Within r2SCAN+U, Ni<sub>2</sub>Cu<sub>3</sub>Li<sub>3</sub>O<sub>8</sub> (No. 166) is found to have a ρ of 5.41 g/cc and an energy relative to the most stable decomposition products of 39 meV/atom.
Within r2SCAN+rVV10, SnBiF<sub>5</sub> (No. 99) is found to have a formation energy from the elements of -2.47 eV atom⁻¹.
K<sub>7</sub>P<sub>3</sub> (No. 194) was studied in r2SCAN, where its electronic part of the relative permittivity at the r²SCAN level equals 6.02.
Within r2SCAN, GaFe<sub>2</sub>Mn<sub>2</sub>Ge (No. 156) is found to have a bulk modulus K of 107 GPa.
WO<sub>3</sub> (No. 173) was studied in HSE06, on r2SCAN's cells, where its ΔE<sub>g</sub> (HSE06) at 1% in-plane tensile strain equals -339 meV.
Within r2SCAN, Ni2In-type NiMnGe is found to have a highest magnetic moment on any atom of 3.76 μ_B, a spontaneous magnetization of 0.00 T, an absolute DOS spin polarization at E<sub>F</sub> of 0.00 % and an energy of the lowest non-ferromagnetic order relative to the ferromagnetic state of -17.4 meV per magnetic atom.
Within r2SCAN, LiB<sub>2</sub>C<sub>5</sub>N (No. 38) is found to have a volume of 8.8 Å^3/atom.
MoYSe<sub>3</sub> (No. 2) was studied in r2SCAN+rVV10, where its ρ equals 5.86 g/cc, its energy relative to the most stable decomposition products equals 97 meV/atom, its E<sub>coh</sub> equals 5.03 eV atom⁻¹ and its DOS at the Fermi level equals 0.09 per eV per atom.
RhSb2 (Pnnm) was studied in r2SCAN+rVV10, where its volume equals 22.0 Å^3/atom. In the lab, RhSb2 (P21/c) shows a volume of 21.58 Å³/atom (diffraction).
CoCrSi<sub>2</sub> (No. 4) (double counting: fixed, bands: r2scan, kelvin: 600) was studied in r2SCAN+DMFT at 600 K with a fixed double counting, paramagnetic, where its paramagnetic DMFT band gap equals 0.0 eV, its DMFT mass enhancement equals 1.34, its maximum persistent local moment μ<sub>loc</sub> (one Cartesian component, paramagnetic DMFT) equals 0.34 μ_B and its max. local √⟨m_z²⟩ (DMFT) equals 1.86 μ_B.
Cd8O7Te (Fm-3m) was studied in r2SCAN, where its bulk modulus K equals 123 GPa.
GdZn3O4 (P-1) was studied in r2SCAN, where its volume equals 13.2 Å^3/atom.